First-principles data

Calculations on SrPtIO6 in P312 with DFT-r2SCAN yield an energy above hull (E_hull) of 106 meV per atom, an E_coh of 3.94 eV atom⁻¹, a ρ_calc of 6.33 g/cm³ and a spin-orbit-corrected formation energy per atom of -1.080 eV atom⁻¹.
Calculations on the AlₓGa₁₋ₓN (x = 0.0625)/In₀.₃₇₅Al₀.₅Ga₀.₁₂₅N interface grown on GaN(0001) with HSE06 with spin–orbit coupling (remark: this method failed a lab check: barrier for holes) yield a valence band lineup (Al₀.₀₆₂₅Ga₀.₉₃₇₅N measured from In₀.₃₇₅Al₀.₅Ga₀.₁₂₅N) of -0.041 eV.
Calculations on orthorhombic V-Rh-Ir compound V₂RhIr in Cmmm, no. 65 with DFT-r2SCAN (remark: The state that began with all its spins parallel has lost its moments, and lies 8.2 meV per spin above this order in r2SCAN, which is far less than parallel spins do in the model. So its spins don't follow the model, and none of these values can be relied on) yield a Néel temperature TN of 70 K, a paramagnetic Curie temperature θp of -26 K, a max. magnon speed of 47 km s⁻¹ and a slowest magnon speed of 26 km s⁻¹.
With DFT-r2SCAN, we obtain for orthorhombic La₂RhIrGe₂ (lanthanum rhodium iridium germanide) in Pmc2₁, no. 26 a Vzz(Ir) of 25.6 ×10²¹ V/m², an asymmetry parameter of the electric field gradient at Ir of 0.09, an absolute value of the nuclear quadrupole coupling constant of iridium of 506 MHz and a maximum iridium nuclear quadrupole resonance (NQR) frequency of 253 MHz.
With r2SCAN with spin–orbit coupling, we obtain for rhombohedral CrZrTi₂S₆ (chromium zirconium titanium sulfide) in R3, no. 146 a magnetocrystalline anisotropy energy per unit volume of -0.043 MJ/m³ and a magnetocrystalline anisotropy energy of -0.025 meV per magnetic atom.
Calculations on the Oᵢ defect in tetragonal GaAg₂BO₄ in I4̄, no. 82 with DFT-HSE06 (remark: further charges may be stable) yield a (-1/0) acceptor level above the valence band of 1.12 eV and a (-1/0) acceptor level below the conduction band of 0.95 eV.
With DFT-r2SCAN, we obtain for hexagonal SrPtP (strontium platinum phosphide) in P6̄m2, no. 187 a T_vis of a 10 nm film of 45 %.
With DFT-r2SCAN, we obtain for tetragonal Nb-Ir-Au compound Nb₂IrAu in P4/mmm, no. 123 an absolute value of the nuclear quadrupole coupling constant of iridium of 5.08 MHz, a maximum iridium nuclear quadrupole resonance (NQR) frequency of 2.54 MHz, a Vzz(Au) of -22.8 ×10²¹ V/m², an asymmetry parameter of the electric field gradient at Au of 0.00, an absolute value of the nuclear quadrupole coupling constant of gold of 302 MHz and a maximum gold nuclear quadrupole resonance (NQR) frequency of 151 MHz.
With r2SCAN+rVV10 shifted to the HSE06 gap, we obtain for orthorhombic Rb₂Te₃ (rubidium telluride) in Pnma, no. 62 an absorption coefficient at 589 nm from direct transitions of 15 per μm.
Calculations on monoclinic TiSnP₂O₈ in P2₁/m, no. 11 with DFT-r2SCAN yield a r.m.s. amplitude of vibration of titanium parallel to the a axis at 298 K of 0.080 angstrom, an rms displacement of Ti along the b axis at 298 K of 0.074 angstrom, a root-mean-square displacement of titanium along the c axis at 298 K of 0.081 angstrom, a r.m.s. amplitude of vibration of tin parallel to the a axis at 298 K of 0.100 angstrom, an rms displacement of Sn along the b axis at 298 K of 0.085 angstrom and a root-mean-square displacement of tin along the c axis at 298 K of 0.117 angstrom.
With G0W0@PBE, we obtain for RbCuZrS3 in Cmcm (on the r2SCAN structure) a calculated E_gap of 1.74 eV. Measurements on it find a band gap of 1.44 eV (diffuse reflectance).
With DD-RSH-CAM, we obtain for the Sb_{Ti} defect in trigonal TiScSbO₆ in P3̄1c, no. 163 (remark: further charges may be stable) a (0/+1) donor level below the conduction band of 1.25 eV.